DFT results

When Rb (Im-3m) is measured, the volume is 88.37 Å³/atom (77 K, diffraction). At the rSCAN level, bcc Rb shows a volume of 95.2 Å³/atom.
At the PBE+D3(BJ) level, GaBP$_{2}$ (space group R3m) (+2% biaxial strain in the (0001) plane) shows a volume of 16.1 Å³/atom.
According to DFT (PBEsol), PdSiGe (space group I$\bar{4}$m2) has a volume of 16.8 Å³/atom.
According to PBE+D4, ordered Ga$_{0.25}$Al$_{0.75}$N (space group P$\bar{4}$m2) has a volume of 10.7 Å³/atom.
Measurements on unstrained Zr (P63/mmc) find a volume of 23.28 Å³/atom (diffraction). At the CHGNet 0.3.0 (machine-learned potential) level, alpha-Zr (+2% biaxial strain in the (0001) plane) shows a volume of 23.7 Å³/atom.
According to DFT (PBEsol), Li$_{8}$PtO$_{6}$ (space group R$\bar{3}$) has a volume of 8.4 Å³/atom.
Experiment gives unstrained Al (Fm-3m) a volume of 16.41 Å³/atom (diffraction). At the MEAM (force field) level, Al (space group Fm$\bar{3}$m) (-0.5% biaxial strain in the (110) plane) shows a volume of 16.5 Å³/atom.
At the optB86b-vdW level, BeCdSSe (space group P3m1) (-1.5% biaxial strain in the (0001) plane) shows a volume of 20.5 Å³/atom.
According to EAM (force field), gamma-TiAl (space group P4/mmm) (at 8 GPa) has a volume of 15.9 Å³/atom.
In experiments on BaTiO3 (R3m), the volume is 12.84 Å³/atom (diffraction). At the DFT (PBE) level, rhombohedral BaTiO$_{3}$ (space group R3m) shows a volume of 13.7 Å³/atom.
In the lab, CdSe (P63mc) shows a volume of 28.05 Å³/atom (diffraction). At the DFT (PBE) level, zinc-blende CdSe (space group F-43m) shows a volume of 29.8 Å³/atom.
As measured, Ru (P63/mmc) at ambient pressure has a volume of 13.55 Å³/atom (diffraction). According to EAM (force field), hcp Ru (at 3 GPa) has a volume of 13.5 Å³/atom.
As measured, CoSi2 (Fm-3m) has a volume of 12.87 Å³/atom (diffraction). At the DFT (PBEsol) level, fluorite-type CoSi2 (space group Fm-3m) shows a volume of 12.5 Å³/atom.
At the PET-OMat-S (machine-learned potential) level, HfW$_{3}$Al$_{2}$C$_{2}$ (space group P3m1) shows a volume of 14.1 Å³/atom.
In the lab, AgAl (R-3m) shows a volume of 17.18 Å³/atom (diffraction). According to DFT (PBE), AgAl (space group P3m1) has a volume of 17.2 Å³/atom.
Experiment gives K2PdBr4 (P4/mmm) a volume of 33.79 Å³/atom (diffraction). According to DFT (PBEsol), K$_{2}$PdBr$_{4}$ (space group P4/mmm) has a volume of 33.1 Å³/atom.
When ScAg (Pm-3m) is measured, the volume is 19.86 Å³/atom (diffraction). According to revPBE, B2 ScAg (space group Pm-3m) has a volume of 20.7 Å³/atom.
According to DFT (PBE), ordered W$_{0.75}$Mo$_{0.25}$ (space group Pm$\bar{3}$m) has a volume of 16.4 Å³/atom.
As measured, KI (Fm-3m) at ambient pressure has a volume of 43.78 Å³/atom (diffraction). At the PET-OMAD-S (machine-learned potential) level, KI (space group Fm-3m) (at 4 GPa) shows a volume of 35.0 Å³/atom.
As measured, LaIr2Si2 (I4/mmm) has a volume of 17.18 Å³/atom (diffraction). According to PET-OMAD-S (machine-learned potential), LaIr2Si2 (space group I4/mmm) has a volume of 17.3 Å³/atom.
In the lab, GeO2 (P42/mnm) shows a volume of 9.21 Å³/atom (diffraction). According to PBE+D3(BJ), tetragonal GeO$_{2}$ has a volume of 9.7 Å³/atom.
Experimentally, VH2 (Fm-3m) has a volume of 6.49 Å³/atom (diffraction). According to PET-OMat-S (machine-learned potential), gamma-VH2 (space group Fm-3m) has a volume of 6.2 Å³/atom.
At the PET-OMAD-S (machine-learned potential) level, zinc-blende BeTe (at 4 GPa) shows a volume of 20.8 Å³/atom.
At the DFT-LDA level, AgCuAl (space group P3m1) shows a volume of 14.2 Å³/atom.